Simulation summary

CoPdNi2 (R3m, No. 160), -1.2% equibiaxial strain in (0001) | PET-OMat-S (machine-learned potential) | wavenumber of the lowest-lying optical phonon at the Brillouin zone centre (negative if imaginary) 74.41 cm-1
HfNbSe3Te (P3m1, No. 156) | rVV10 | calculated electronic band gap 0.00 eV
ZrCoNiSi2 (I-4m2, No. 119), uniaxial strain ε = -1% along [001] | HISS | mean atomic volume 13.5 Å³/atom
AgTlSSe (I212121, No. 24) | DFT-PBEsol | mean atomic volume 26.5 Å³/atom
Pt2B (Pnnm, No. 58) | DFT-r2SCAN | bulk modulus B 240 GPa
CsCuS (Cmcm, No. 63), ε = +2.4% along [010], all other strain components zero | DFT (LDA) | calculated direct band gap 1.517 eV
Mg4YSc3Ir2 (Amm2, No. 38), -2.25% equibiaxial strain in (010) | r2SCAN+SOC | near-Fermi-level density of states (DOS, window half-width ≈ 0.2 eV) 0.454 states/eV per atom | strain energy per atom 4.584 meV per atom | average in-plane normal stress (+ tensile, − compressive) -1.679 GPa
Zr5Te (Cmmm), at 8 GPa | DFT-r2SCAN (remark: without LO-TO splitting) | highest optical phonon frequency at Γ 212 cm-1
Al6P5As (C222, No. 21), uniaxial strain ε = +0.8% along [010] | DFT-HSE06 | calculated electronic band gap 2.15 eV
rock-salt tantalum(IV) carbide, -1.6% equibiaxial strain in (110) | N12 | near-Fermi-level density of states (DOS, window half-width ≈ 0.2 eV) 0.296 states/eV per atom | mean magnitude of the group velocity on the Fermi surface 9.766 10⁵ m/s | intraband plasma frequency ω_p (isotropic average) 8.515 eV | (ρλ)_avg over directions 6.770 10⁻¹⁶ Ω m² | average in-plane normal stress (+ tensile, − compressive) -12.28 GPa [experimental value: unstrained TaC (Fm-3m): plasma energy = 7.9 eV (fit to optical phase data)]
ordered In0.5Al0.5P0.5Sb0.5 (R3m, No. 160) | DFT-PBEsol (remark: without LO-TO splitting) | highest optical phonon frequency at Γ 338 cm-1
L12 Fe3Ge, -1.6% equibiaxial strain in (001) | DFT-r2SCAN | near-Fermi-level density of states (DOS, window half-width ≈ 0.2 eV) 0.406 states/eV per atom | mean magnitude of the group velocity on the Fermi surface 5.196 10⁵ m/s | DOS spin polarization near E_F 6.26 % | largest local spin magnetic moment μ_spin 2.730 Bohr magnetons | strain energy per atom 3.895 meV per atom | average in-plane normal stress (+ tensile, − compressive) -3.217 GPa [experimental value: unstrained Fe3Ge (Pm-3m): ordered moment = 2.2 μB (for Fe, magnetization and Mossbauer spectroscopy)]
GeZr4S3Se7 (P3m1, No. 156) | SevenNet-l3i5+D3(BJ) (machine-learned potential) | C44 7.57 GPa | polycrystalline Poisson's ratio ν (Hill average) 0.287
MnCu (P4/mmm, No. 123), in the MnPd lattice | OFR2 | calculated electronic band gap 0.00 eV
BaZrO3 (barium zirconium oxide) (R-3, No. 148) | r2SCAN+D3(BJ)-ATM | calculated direct band gap 5.047 eV [experimental value: BaZrO3 (cubic perovskite, Pm-3m): smallest direct gap = 4.86 eV (UV-visible transmittance)]
NiCo2Al3 (P4/mmm, No. 123) | rVV10 | near-Fermi-level density of states (DOS, window half-width ≈ 0.2 eV) 0.598 states/eV per atom
HfTaGa (Fmmm, No. 69) | optB88-vdW | near-Fermi-level density of states (DOS, window half-width ≈ 0.2 eV) 0.385 states/eV per atom
O (oxygen) (P42/mnm, No. 136), under 3 GPa | rVV10 (remark: doubtful: two programs disagree under rVV10) | wavenumber of the lowest-lying optical phonon at the Brillouin zone centre (negative if imaginary) 58.60 cm-1
CsNaHgS2 (I-4m2) | vdW-DF-C09 | hole conductivity effective mass (directional harmonic mean) 0.428 m_0 | Voigt–Reuss–Hill shear modulus 17.10 GPa | VRH Young's modulus 42.70 GPa | C11 60.58 GPa | C12 17.32 GPa
Pd2Pt2Ge (Pm, No. 6) | BEEF-vdW | near-Fermi-level density of states (DOS, window half-width ≈ 0.4 eV) 0.601 states/eV per atom | mixing energy relative to Pd4Ge and Pt4Ge in the Cmmm structure -12.60 meV per atom
ordered Hg0.75Zn0.25Te (Amm2, No. 38) | DFT-PBEsol (remark: without LO-TO splitting) | highest optical phonon frequency at Γ 163 cm-1
AgCuAl6 (P4/mmm, No. 123) | PET-MAD-S 1.6 (machine-learned potential) | C44 33.98 GPa | polycrystalline Poisson's ratio ν (Hill average) 0.325 | isotropic aggregate V_P 5.724 km/s | polycrystalline shear wave velocity 2.916 km/s | Debye temperature from elastic constants 391.8 K
MgY2Ag (P4/mmm) | HISS | near-Fermi-level density of states (DOS, window half-width ≈ 0.2 eV) 0.628 states/eV per atom | mean magnitude of the group velocity on the Fermi surface 4.520 10⁵ m/s
Mg3RhAg2 (P4/mmm, No. 123) | MS-PBEl | E_form -0.36 eV per atom